C6H8Cu2Mo3N6O10 (P-1): theory against experiment

Volume: calculated: r2SCAN+rVV10 11.08 Å³/atom | lab: 11.45 Å³/atom (293 K, diffraction)